r2SCAN gives NbN [I41md] a G_Hill of 244.8 GPa, an E_VRH of 589.3 GPa, an elastic modulus C11 of 726.1 GPa, an elastic modulus C12 of 151.5 GPa and an elastic modulus C13 of 146.1 GPa. When NbN (phase not stated) is measured, the shear modulus is 156 GPa (isotropic average). When NbN (ε, hexagonal, P63/mmc) is measured, the Young's modulus is 480 GPa.
PBE gives wurtzite mercury sulfide [P6_3mc, hexagonal] (remark: doubtful) a G_Hill of 15.05 GPa, an E_VRH of 41.02 GPa, an elastic modulus C11 of 71.65 GPa, an elastic modulus C12 of 43.93 GPa, an elastic modulus C13 of 34.06 GPa and an elastic modulus C33 of 81.81 GPa.
PBE gives GaAlNP [P3m1] a G_Hill of 61.36 GPa, an E_VRH of 154.9 GPa, an elastic modulus C11 of 190.7 GPa, an elastic modulus C12 of 69.86 GPa, an elastic modulus C13 of 56.06 GPa and an elastic modulus C33 of 234.9 GPa.
LDA gives gallium antimonide (GaSb) a G_Hill of 34.55 GPa, an E_VRH of 85.90 GPa, an elastic modulus C11 of 88.44 GPa, an elastic modulus C12 of 39.42 GPa, an elastic modulus C44 of 43.48 GPa and a ν_VRH of 0.243. Experimentally, it has a shear modulus of 34 GPa (polycrystal, 298 K), a Young's modulus of 76 GPa (cubic, 298 K), a C11 of 88.39 GPa (298 K, ultrasonic wave velocities), a C12 of 40.33 GPa (single crystal, 293 K, ultrasonic), a C44 of 43.2 GPa (ZnS type, single crystal, adiabatic) and a Poisson's ratio of 0.3 (sphalerite).
r2SCAN gives Lu3InN4 [I4/mmm] a G_Hill of 132.6 GPa, an E_VRH of 320.7 GPa, an elastic modulus C11 of 351.6 GPa, an elastic modulus C12 of 94.95 GPa and an elastic modulus C13 of 106.2 GPa.
MACE-MPA-0 (machine-learned potential) predicts that Hf2SrBaO6 [Cmmm, orthorhombic] has a G_Hill of 93.99 GPa, an E_VRH of 234.2 GPa, a ν_VRH of 0.246, a longitudinal wave speed cL in a polycrystal of 5.992 km s⁻¹, a shear sound speed (polycrystalline) of 3.478 km s⁻¹ and a Debye temperature from elastic wave velocities of 471.4 K.
EAM (force field) predicts that W3Ti5 [Im-3m, cubic] has a G_Hill of 78.66 GPa, an E_VRH of 208.4 GPa, an elastic modulus C11 of 260.6 GPa, an elastic modulus C12 of 167.1 GPa and an elastic modulus C44 of 111.5 GPa.
PET-OMat-S (machine-learned potential) gives Pb3S2Se [P2/m, monoclinic] a G_Hill of 24.92 GPa, an E_VRH of 64.09 GPa, a ν_VRH of 0.286, a longitudinal wave speed cL in a polycrystal of 3.322 km s⁻¹, a shear sound speed (polycrystalline) of 1.818 km s⁻¹ and a Debye temperature from elastic wave velocities of 198.6 K.
MACE-MPA-0 (machine-learned potential) gives CoMnO2 [I4_1/amd, tetragonal] a G_Hill of 58.93 GPa, an E_VRH of 156.8 GPa, an elastic modulus C11 of 202.8 GPa, an elastic modulus C12 of 127.8 GPa, an elastic modulus C13 of 122.3 GPa and an elastic modulus C33 of 234.8 GPa.
LDA+U gives rutile TiO2 [P42/mnm] a G_Hill of 110.7 GPa, an E_VRH of 288.5 GPa, an elastic modulus C11 of 295.1 GPa, an elastic modulus C12 of 225.6 GPa and an elastic modulus C13 of 171.5 GPa. Measurements on it find a shear modulus of 111 GPa (rutile), a Young's modulus of 290 GPa (rutile), a C11 of 271.4 GPa (rutile, single crystal, 298 K, adiabatic), a C12 of 178 GPa (rutile, single crystal, 298 K, adiabatic) and a C13 of 147 GPa (single crystal, 300 K).
MACE-MPA-0 (machine-learned potential) gives CoMnOS [Cm, monoclinic] (remark: doubtful: it relaxed to a cell whose proportions differ from the given one's by over 8%) a G_Hill of 13.75 GPa, an E_VRH of 39.21 GPa, a highest zone-center phonon frequency of the computed cell of 433.4 cm⁻¹, a ν_VRH of 0.426, a longitudinal wave speed cL in a polycrystal of 4.931 km s⁻¹ and a shear sound speed (polycrystalline) of 1.770 km s⁻¹.
SevenNet-0 (machine-learned potential) gives Ag2ZnGeS4 [I-42m] a G_Hill of 15.87 GPa, an E_VRH of 43.26 GPa, an elastic modulus C11 of 63.66 GPa, an elastic modulus C12 of 45.38 GPa, an elastic modulus C13 of 46.21 GPa and an elastic modulus C33 of 73.08 GPa.
PBE gives KMgSb [P4/nmm] a G_Hill of 14.46 GPa, an E_VRH of 35.74 GPa, an elastic modulus C11 of 52.61 GPa, an elastic modulus C12 of 7.38 GPa and an elastic modulus C13 of 12.89 GPa.
MACE-MPA-0 (machine-learned potential) gives ZnHg2MgTe4 [Pmm2, orthorhombic] a G_Hill of 14.68 GPa, an E_VRH of 38.83 GPa, a ν_VRH of 0.323, a longitudinal wave speed cL in a polycrystal of 3.055 km s⁻¹, a shear sound speed (polycrystalline) of 1.563 km s⁻¹ and a Debye temperature from elastic wave velocities of 160.0 K.
GFN1-xTB (tight binding) predicts that omega-phase titanium has a G_Hill of 40.62 GPa, an E_VRH of 111.3 GPa, a total energy relative to the hexagonal close-packed (A3) phase of 153.8 meV/atom, a ν_VRH of 0.370, a longitudinal wave speed cL in a polycrystal of 6.723 km s⁻¹ and a shear sound speed (polycrystalline) of 3.055 km s⁻¹. Experimentally, Ti (P6/mmm) has a shear modulus of 60 GPa (polycrystal, resonant ultrasound) and a Young's modulus of 152 GPa (polycrystal, resonant ultrasound). Experimentally, Ti (P63/mmc) has a longitudinal speed of sound of 5.99 km/s (298 K) and a transverse speed of sound of 3.12 km/s. Experimentally, Ti (alpha, hcp, P63/mmc) has a Poisson's ratio of 0.33 (commercially pure).
PBE+D3(BJ) gives GeSi4C7 [P-6, hexagonal] a G_Hill of 60.04 GPa, an E_VRH of 151.1 GPa, an elastic modulus C11 of 563.2 GPa, an elastic modulus C12 of 196.9 GPa and an elastic modulus C13 of 3.07 GPa.
r2SCAN gives t-hafnium oxide a G_Hill of 64.39 GPa, an E_VRH of 174.7 GPa, a total energy with respect to the Pca21 structure of 27.37 meV/atom and a ν_VRH of 0.357. As measured, HfO2 (P21/c) has a shear modulus of 109.2 GPa (powder, sonic resonance at room temperature). As measured, HfO2 (monoclinic, P21/c) has a Young's modulus of 240 GPa (298 K). As measured, HfO2 (phase not stated) has a Poisson's ratio of 0.2.
PET-OMAD-S+D3(BJ) (machine-learned potential) gives Ga3As2Bi [I-4m2, tetragonal] (same cell size and shape as Ga3As2Sb) a G_Hill of 27.29 GPa, an E_VRH of 72.43 GPa, an elastic modulus C11 of 109.9 GPa, an elastic modulus C12 of 39.30 GPa, an elastic modulus C13 of 59.39 GPa and an elastic modulus C33 of 92.02 GPa.
EAM (force field) gives Ni2PdPt3Fe2 [Pmm2, orthorhombic] a G_Hill of 57.10 GPa, an E_VRH of 156.8 GPa, a ν_VRH of 0.373, a longitudinal wave speed cL in a polycrystal of 4.347 km s⁻¹, a shear sound speed (polycrystalline) of 1.955 km s⁻¹ and a Debye temperature from elastic wave velocities of 280.7 K.
PBEsol predicts that CdHg4Te5 [Imm2] has a G_Hill of 14.09 GPa, an E_VRH of 37.99 GPa, a ν_VRH of 0.349, a longitudinal wave speed cL in a polycrystal of 2.849 km s⁻¹, a shear sound speed (polycrystalline) of 1.374 km s⁻¹ and a Debye temperature from elastic wave velocities of 141.2 K. Experimentally, Hg0.8Cd0.2Te (alloy, F-43m) has a Young's modulus of 48.1 GPa (single crystal, (111) face, Bridgman-grown).
SevenNet-l3i5 (machine-learned potential) gives MgLiF3 [Pm-3m, cubic] a G_Hill of 38.58 GPa, an E_VRH of 96.77 GPa, an elastic modulus C11 of 137.9 GPa, an elastic modulus C12 of 29.38 GPa, an elastic modulus C44 of 30.63 GPa and a ν_VRH of 0.254.
r2SCAN+D3(BJ) predicts that AlGaInSb3 [P3m1, trigonal] has a G_Hill of 28.21 GPa, an E_VRH of 71.73 GPa, an elastic modulus C11 of 92.77 GPa, an elastic modulus C12 of 36.42 GPa, an elastic modulus C13 of 24.82 GPa and an elastic modulus C33 of 113.4 GPa.
PET-OMat-S (machine-learned potential) predicts that NiCoTiSi6 [P3m1, trigonal] has a G_Hill of 64.44 GPa, an E_VRH of 166.9 GPa, an elastic modulus C11 of 211.6 GPa, an elastic modulus C12 of 116.7 GPa, an elastic modulus C13 of 78.94 GPa and an elastic modulus C33 of 246.9 GPa.
PET-MAD-S 1.6 (machine-learned potential) predicts that Al5C3P [P6_3mc, hexagonal] has a G_Hill of 75.54 GPa, an E_VRH of 189.8 GPa, an elastic modulus C11 of 222.9 GPa, an elastic modulus C12 of 90.56 GPa, an elastic modulus C13 of 55.49 GPa and an elastic modulus C33 of 327.1 GPa.